Cd2SSe (P-4m2), +3% biaxial strain in the (001) plane by PBEsol → strain normal to the (001) plane -4.580 %
Hf3SnO8 (P-4m2) by GLLB-SC → computed smallest direct gap 5.021 eV
LiGaO2 (P4/mmm), +1.6% uniaxial strain along [001] by PBEsol+D3(BJ) → lowest optical phonon at the zone centre (negative if imaginary) 175.3 cm⁻¹
WSbI (P-6m2) by LDA → density of states at the Fermi level 0.920 states/eV per atom
HfNb3Se8 (Cmmm) by PBE → computed band gap 0.0 eV
CoAl2O4 spinel, +3.6% (001) biaxial strain, out-of-plane dimension fixed by rigid-ion Morse (force field) → lowest optical phonon at the zone centre (negative if imaginary) 175.0 cm⁻¹
LuAlO3 (R3c), -0.8% isotropic strain within the (0001) plane by PBEsol → static dielectric constant 18; vs lab value: LuAlO3 (orthorhombic, Pnma): static permittivity 12 (film, accumulation capacitance)
YScInN3 (P-3m1), +3% (0001) biaxial strain, out-of-plane dimension fixed by PBE → mean electron effective mass 0.33 m_e
KRbFBr (Pmmm), P = 3 GPa by PBEsol → volume 24 Å³/atom
TiSiC2 (P63mc) by r2SCAN → density 3.544 g/cm³, mean distance to the nearest neighbour 1.932 Å, lattice constant a 3.200 Å, lattice constant c 21.13 Å, mean distance from the Ti site to its 4 nearest neighbours 2.012 Å
Sn2STe (P4/mmm) by PBE → formation energy -0.3 eV/atom
Pd6Ge2Si (P-62c) by PBE → formation energy -0.6 eV/atom
K (Im-3m) by r2SCAN → bulk modulus 3 GPa; vs lab value: bulk modulus 3.1 GPa (bcc, 298 K)
HfZr2TiO8 (P2), P2 order with 25% unlike pairs by PBE0 → computed band gap 5.3 eV
zinc-blende InAs, +3% isotropic strain within the (110) plane by PBE+D3(BJ) → volume 30 Å³/atom; vs lab value: unstrained InAs (F-43m): volume 27.79 Å³/atom (diffraction)
RuO2 (Fm-3m), P = 3 GPa by PBEsol → enthalpy relative to the rutile structure 146.4 meV/atom
Cs2SiF6 (Fm-3m), on the lattice of Tl2SiF6 by PBEsol → static dielectric constant 4
RbKBrI (P4/mmm), +2.4% biaxial strain in the (001) plane by PBE → computed smallest direct gap 3.875 eV
defect chalcopyrite HgGa2S4 (I-4), +2% [001] uniaxial strain by PBEsol → computed smallest direct gap 1.615 eV; vs lab value: unstrained HgGa2S4 (thiogallate, I-4): smallest direct gap 2.84 eV (300 K, optical)
h-BN (P6_3/mmc), -0.8% [1-100] uniaxial strain by non-SCC DFTB+LJ (tight binding) (remark: doubtful) → hole mass (harmonic mean over directions) 0.939 m_e
Pb2ZrTiO6 (P4mm), +2.4% (110) biaxial strain, out-of-plane dimension fixed by PET-MAD-S 1.6 (machine-learned potential) → energy relative to the unstrained cell 11.42 meV/atom, mean in-plane stress, positive in tension 5.229 GPa
HfSiO4 (C2) by HSE06@PBE → computed band gap 6.2 eV; vs lab value: HfSiO4 (amorphous): band gap 6.0 eV
CrCoTe2 (P-3m1) by AM05 → density of states within about 0.2 eV of the Fermi level 0.791 states/eV per atom, mean Fermi velocity 2.804 10⁵ m/s, spin polarisation near the Fermi level -13.85 %, largest spin moment on one atom 3.053 μB
ZnSiP2 (P3m1) by PBE (remark: without LO-TO splitting) → highest zone-center phonon frequency 493 cm-1; vs lab value: ZnSiP2 (I-42d): highest zone-centre phonon 494 cm⁻¹ (optical phonon spectroscopy)